First-principles data

At the M06-HF level, ScPtAs (F-43m) shows a computed smallest direct gap of 3.582 eV.
According to HISS, orthorhombic Si2CSn (Fmm2) (+1.5% equibiaxial strain in (010)) has a computed smallest direct gap of 0.666 eV, an energy relative to the unstrained cell of 6.614 meV/atom and a mean in-plane stress, positive in tension of 3.741 GPa.
According to r²SCAN, hexagonal ordered CsBeP0.5As0.5 (P-6m2) has a computed smallest direct gap of 1.061 eV.
According to rVV10, trigonal PtZrSSe3 (P3m1) (+2.25% equibiaxial strain in (0001)) (remark: doubtful: the gap is so narrow that the bands may be crossed or inverted) has a computed smallest direct gap of 0.527 eV.
According to r²SCANh, trigonal CdRbAsF6 (P312) has a computed smallest direct gap of 5.470 eV.
As measured, SnCdAs2 (I-42d) has a band gap of 0.26 eV. At the HSE level, chalcopyrite SnCdAs2 shows a computed smallest direct gap of 0.227 eV.
At the GGA-PBEsol level, cubic AlB3N4 (P-43m) (under uniaxial strain of -1% in the [110] direction) shows a computed smallest direct gap of 3.329 eV.
At the HISS+SOC level, rhombohedral BiInRb2I6 (R-3) (-3.6% biaxial strain parallel to (11-20), zero out-of-plane strain) (remark: doubtful: the cells may be in different spin or electronic states, so their differences needn't come from the stated change) shows a computed smallest direct gap of 0.349 eV.
According to AM05, trigonal Ba3OS2 (P-3m1) has a computed smallest direct gap of 2.121 eV.
At the HSE06+D3(BJ) level, monoclinic HfSe3 (P2_1/m) (under uniaxial strain of -0.75% in the [010] direction) shows a computed smallest direct gap of 0.936 eV, an energy relative to the unstrained cell of 0.597 meV/atom and a uniaxial stress, positive in tension of -1.062 GPa.
At the DD-RSH-CAM level, monoclinic Y2LuLaO6 (Pm) shows a computed smallest direct gap of 6.746 eV.
According to SCAN, cubic ordered K0.5Na0.5TaO3 (Fm-3m) has a computed smallest direct gap of 2.668 eV.
As measured, BP (F-43m) has a smallest direct gap of 4.25 eV (film, photo- and electroreflectance). According to r²SCAN+D3(BJ), wurtzite BP (P6_3mc) (+1.5% biaxial strain parallel to (10-10), zero out-of-plane strain) has a computed smallest direct gap of 2.850 eV.
According to B3LYP, alpha-PtO2 (P6_3mc) (+2% equibiaxial strain in (0001)) has a computed smallest direct gap of 3.774 eV.
According to HSE, tetragonal NaN3 (I4/mcm) has a computed smallest direct gap of 4.950 eV.
According to r²SCAN-L, monoclinic GaBAsSb (Cc) has a computed smallest direct gap of 0.602 eV.
According to HSE, cubic Lu2ZnO4 (Fd-3m) has a computed smallest direct gap of 4.184 eV.
According to HSE, orthorhombic VInO4 has a computed smallest direct gap of 4.840 eV.
At the HSE level, trigonal ordered Cs1.5K0.5Mo0.5W0.5O4 (P3m1) shows a computed smallest direct gap of 6.410 eV.
At the DD-r²SCANH level, rhombohedral TlHF2 (R-3m) (under uniaxial strain of +1% in the [0001] direction) shows a computed smallest direct gap of 7.725 eV.
At the mBEEF level, orthorhombic H5NBr2 (Imm2) (under 2 GPa) shows a computed smallest direct gap of 5.551 eV.
According to HISS, tetragonal ZnBeSi2As4 (I-42m) has a computed smallest direct gap of 1.654 eV.
According to r²SCAN, InAl2NAs2 (I-4m2) (+1% biaxial strain in the (001) plane) has a computed smallest direct gap of 0.156 eV.
At the HSE level, NaAg3Cl2I2 (C2) shows a computed smallest direct gap of 2.978 eV and a hole mass (harmonic mean over directions) of 0.878 m_e.
According to GGA-PBEsol, orthorhombic ordered Ba0.25Sr0.75HAs (Imm2) has a computed smallest direct gap of 0.945 eV.
At the AM05 level, tetragonal V2YLaO8 (I-4) (-2% equibiaxial strain in (100)) shows a computed smallest direct gap of 2.866 eV.
At the HSE level, tetragonal NiTiSrAs2 (I-4m2) (remark: doubtful) shows a computed smallest direct gap of 0.658 eV.
In experiments on La2O3 (C-form, Ia-3), the optical gap is 5.6 eV (film, onset of strong absorption, UV absorption edge). According to HSE, hexagonal La2O3 (P-3m1) (+3.6% shear strain between [0001] and [11-20]) has a computed smallest direct gap of 5.398 eV.
According to r²SCAN+D3(BJ)-ATM, tetragonal BaO2 (I4/mmm) has a computed smallest direct gap of 2.704 eV.
According to r²SCAN, tetragonal LiCsSe (P4_2/mmc) has a computed smallest direct gap of 1.741 eV.
According to HSE, tetragonal Sr4Sb2O (I4mm) has a computed smallest direct gap of 1.708 eV.
Experimentally, unstrained ZnGeAs2 (I-42d) has a band gap of 1.15 eV. According to GW (G₀W₀@HSE06), chalcopyrite ZnGeAs2 (I-42d) (-2% uniaxial strain along [100]) has a computed smallest direct gap of 1.302 eV.